Calculations on half-Heusler ScPtSb (F-43m) with PBEsol yield a formation energy of -1.2 eV per atom.
Calculations on TiNbCu2 (P-6m2) with r2SCAN yield a resistivity times mean free path, ρλ (along c) of 12.43 10⁻¹⁶ Ω m².
Calculations on cubic Laves phase CaNi2 with LDA yield a volume of 14 Å³ per atom.
With PET-OMat-S (machine-learned potential), we obtain for cubic InP (F-43m) (-2.25% axial strain in the [001] direction) a mean lattice thermal conductivity at 300 K of 66.70 W/(m K), a lattice thermal conductivity across the c axis at 300 K of 66.57 W/(m K), a lattice thermal conductivity along the c axis at 300 K of 66.95 W/(m K) and a mean lattice thermal conductivity at 300 K with a single isotope of each element of 67.29 W/(m K). Experimentally, InP (F-43m) has a thermal conductivity of 0.68 W/(cm K) (300 K, n-type). Experimentally, InP (zincblende, F-43m) has a thermal conductivity of 0.67 W/(cm K), or 67 W/(m K) (300 K, n-type, 7e15 to 2e17 cm-3, macrocrystalline). Experimentally, unstrained InP (cubic, F-43m) has a thermal conductivity of 70 W/(m K).
Calculations on K3AgCl4 (Pm-3m) with r2SCAN (remark: doubtful: it includes the strain energy of another functional's geometry) yield an energy of mixing from AgCl and KCl in the Fm-3m structure of 56.82 meV/atom.
Calculations on alpha-Zr2N2S ((0001) in-plane biaxial strain of +1%) with HSE06 yield a calculated band gap of 1.5 eV. When Zr2N2S (P63/mmc) is measured, the optical gap is 2.9 eV (film, nanostructure, 99 nm, ellipsometry).
With revPBE, we obtain for rock-salt BaS ((111) in-plane biaxial strain of +0.75%) a volume of 35 Å³ per atom. In experiments on unstrained BaS (Fm-3m), the volume is 32.58 Å³/atom (diffraction).
With PBEsol, we obtain for B1 CaS (+1.2% axial strain in the [001] direction) a calculated smallest direct gap of 2.992 eV. Experimentally, unstrained CaS (Fm-3m) has a smallest direct gap of 5.3 eV.
Calculations on zinc-blende AlP (F-43m) (+1% uniaxial strain along [001]) with PBE yield a hole mass (harmonic mean over directions) of 0.346 m_e, an energy relative to the unstrained cell of 0.549 meV/atom and a uniaxial stress, positive in tension of 0.872 GPa.
Calculations on β-Sn (I41/amd) with PBEsol yield a resistivity from phonons at 300 K (in the basal plane) of 8.587 μΩ cm, a resistivity from phonons at 300 K (along c) of 13.83 μΩ cm, an electron-phonon coupling constant λ of 0.776 and an electrons' mean free path at 300 K of 9.144 nm. Measurements on Sn (I41/amd) find a resistivity of 9.9 μΩ cm (tetragonal, single crystal, in the basal plane, 293 K), a resistivity of 13.3 μΩ cm (tetragonal, along c, 298 K) and an electron–phonon coupling constant of 0.72 (inversion of superconducting tunnelling spectra).
Calculations on Cs3RbF4 (Pm-3m) with PBEsol yield a formation energy of -2.7 eV per atom.
With PBEsol, we obtain for CuAu-ordered GaAlN2 (P-4m2) a lowest optical phonon at the zone centre (negative if imaginary) of 251.5 cm⁻¹, a mean lattice thermal conductivity at 300 K of 132.2 W/(m K), a lattice thermal conductivity across the c axis at 300 K of 144.9 W/(m K), a lattice thermal conductivity along the c axis at 300 K of 106.9 W/(m K) and a mean lattice thermal conductivity at 300 K with a single isotope of each element of 140.9 W/(m K).
Calculations on BeZnS2 (R3m) (+1.5% uniaxial strain along [0001]) with PET-MAD-S 1.6 (machine-learned potential) yield a volume of 17 Å³ per atom.
With PBEsol, we obtain for RuWMo2 (Fm-3m) a density of 13.17 g/cm³, a mean distance to the nearest neighbour of 2.693 Å, a lattice constant a of 6.218 Å and a mean distance from the Ru site to its 8 nearest neighbours of 2.693 Å.
Calculations on lonsdaleite Si ((0001) in-plane biaxial strain of +3%) with PBEsol yield a volume of 21 Å³ per atom. Experiment gives unstrained Si (Fd-3m) a volume of 20.02 Å³/atom (diffraction).
Calculations on α-GeTe (R3m) (+1% biaxial strain in the (0001) plane) with PET-OMAD-S (machine-learned potential) yield a volume of 26 Å³ per atom. When unstrained GeTe (Fm-3m) is measured, the volume is 27.16 Å³/atom (diffraction).